Simulation summary

Ga2O2(SeO3) in P1; r2SCAN+rVV10; cell volume per atom: 12.6 Å³/atom
Au3SeF in R3m; r2SCAN+rVV10; cell volume per atom: 20.6 Å³/atom
CaPbSnGeTe4 in Pmmm; r2SCAN+rVV10; cell volume per atom: 31.3 Å³/atom
Ca3Ti3Cu4 in Imma; r²SCAN; cell volume per atom: 21.1 Å³/atom
Zn2Sc2O5 in P21; r²SCAN; cell volume per atom: 11.8 Å³/atom
Ca2YP in P4mm; r²SCAN; cell volume per atom: 33.3 Å³/atom
YFe2Ge2 in I4/mmm; r²SCAN; cell volume per atom: 16.7 Å³/atom
Co4Zn in I4/m; r²SCAN; cell volume per atom: 11.2 Å³/atom
Ba3Os2C4 in Cmmm; r²SCAN; cell volume per atom: 23.9 Å³/atom
LaMg3N3 in P-31m; r²SCAN; cell volume per atom: 14.7 Å³/atom
MnSi in P4/mmm; r²SCAN; cell volume per atom: 11.8 Å³/atom; vs observed: MnSi (P213): volume = 11.84 Å³/atom (diffraction)
In2Ge in P-3m1; GGA-PBEsol; cell volume per atom: 25.8 Å³/atom
Sc(AsF6)F2 in C2/m; r2SCAN+rVV10; cell volume per atom: 16.1 Å³/atom
CoScTe in F-43m; r²SCAN; cell volume per atom: 18.2 Å³/atom
BaSrZrO4 in Cmcm; r²SCAN; cell volume per atom: 16.0 Å³/atom
LaO(O2) in Cmcm; r²SCAN; cell volume per atom: 13.5 Å³/atom
TiNb2O4 in Pm; r2SCAN+U; cell volume per atom: 11.9 Å³/atom
Pa2AlC2 in P4/nmm; r²SCAN; cell volume per atom: 16.6 Å³/atom
Zn3CoTaN4 in Pm; r²SCAN; cell volume per atom: 14.4 Å³/atom
Ti6Cr6Ge3SiSb2 in P31m; r²SCAN; cell volume per atom: 15.9 Å³/atom
YRuSn2 in Pbam, no spin; r²SCAN; cell volume per atom: 21.4 Å³/atom
MnFe7B4 in Amm2; r²SCAN; cell volume per atom: 9.2 Å³/atom
Sc2ZrSiP2S12 in P-1; r2SCAN+rVV10; cell volume per atom: 24.2 Å³/atom
AlSiNSeF2 in C2; r2SCAN+rVV10; cell volume per atom: 14.9 Å³/atom
Y2TiSnO6 in P21/m; r2SCAN+rVV10; cell volume per atom: 14.0 Å³/atom
LaAlO3 in P-1; r²SCAN; cell volume per atom: 15.2 Å³/atom; vs observed: LaAlO3 (Pm-3m): volume = 11.08 Å³/atom (diffraction)
LaTbMgGa in F-43m; r²SCAN; cell volume per atom: 26.5 Å³/atom
Cr3NiB6 in Amm2; r²SCAN; cell volume per atom: 8.0 Å³/atom
keithconnite (Pd20Te7); r²SCAN; cell volume per atom: 17.2 Å³/atom
Ca2CoFe2N3 in Immm; r²SCAN; cell volume per atom: 12.9 Å³/atom
Ti3WN6 in Pm; r²SCAN; cell volume per atom: 10.2 Å³/atom
VTcO4 in I41md; r2SCAN+U; cell volume per atom: 10.5 Å³/atom